Computed values

AgNb2 (space group P4/nmm) by MS-PBEl → mean atomic volume 17.6 Å3/atom
NiCuAl2 (space group P-6m2) by r2SCAN+rVV10 → mean atomic volume 12.6 Å3/atom
chalcopyrite magnesium germanium arsenide by HSE06 → mean atomic volume 24.7 Å3/atom
AlIn3SbAs3 (space group R3m) by r2SCAN+D3(BJ)-ATM → mean atomic volume 28.4 Å3/atom
wurtzite beryllium oxide, ε_[0001] = -0.75%, uniaxial by r²SCAN → mean atomic volume 6.8 Å3/atom; vs experimental value: unstrained BeO (P63mc): volume 6.90 Å³/atom (diffraction)
Ag2SiS3 (space group Cc), -1% uniaxial strain along [010] by MS0 → mean atomic volume 21.2 Å3/atom
Pb4CGe3 (space group P-4m2), biaxial ε_∥ = -3%, (001) plane by rev-vdW-DF2 → mean atomic volume 28.9 Å3/atom
digallium pentatelluride (space group I4/m), ε_[100] = +0.75%, uniaxial by LDA → mean atomic volume 30.1 Å3/atom
Zn2CdPBr3 (space group Pm) by r2SCAN+rVV10 → mean atomic volume 27.0 Å3/atom
In2SSe2 (space group I4_1md) by r²SCAN → mean atomic volume 34.0 Å3/atom
Cu4W (space group R-3m) by PBEsol → mean atomic volume 12.5 Å3/atom
Ga2ZnSiAs2P2 (space group Fmm2) by r²SCAN → mean atomic volume 20.8 Å3/atom
LaYO3 (space group P3m1), -0.75% biaxial strain in the (0001) plane by r²SCAN → mean atomic volume 14.9 Å3/atom
Cu4AuZr (space group F-43m) by AM05 → mean atomic volume 13.6 Å3/atom
CoRuVSi3 (space group R3m), 12 GPa by PBEsol → mean atomic volume 13.1 Å3/atom
thallium antimony telluride (space group R3m) by r2SCAN+rVV10 → mean atomic volume 33.9 Å3/atom; vs experimental value: TlSbTe2 (R-3m): volume 32.93 Å³/atom (diffraction)
LaLi2AgP2 (space group P-3m1) by PBEsol+D3(BJ) → mean atomic volume 16.8 Å3/atom
MgZnC4N4S4 (space group I-4) by r²SCAN (remark: doubtful: two programs disagree under PBEsol) → mean atomic volume 21.4 Å3/atom
Mg2SiGeBi4 (space group I-4) by PBEsol → mean atomic volume 33.4 Å3/atom
Ag3MgB (space group P6_3/mmc) by optB86b-vdW → mean atomic volume 15.6 Å3/atom
ZrHfBa2N4 (space group I-4) by MACE-MPA-0+D3(BJ) (machine-learned potential) → mean atomic volume 18.9 Å3/atom
lithium antimonide (space group Fm-3m) by PET-OMat-S+D3(BJ) (machine-learned potential) → mean atomic volume 16.0 Å3/atom; vs experimental value: volume 17.75 Å³/atom (diffraction)
InAlSSe (space group Pm) by vdW-DF-cx → mean atomic volume 25.9 Å3/atom
niobium diphosphide (space group C2/m) by r2SCAN+D3(BJ) → mean atomic volume 15.8 Å3/atom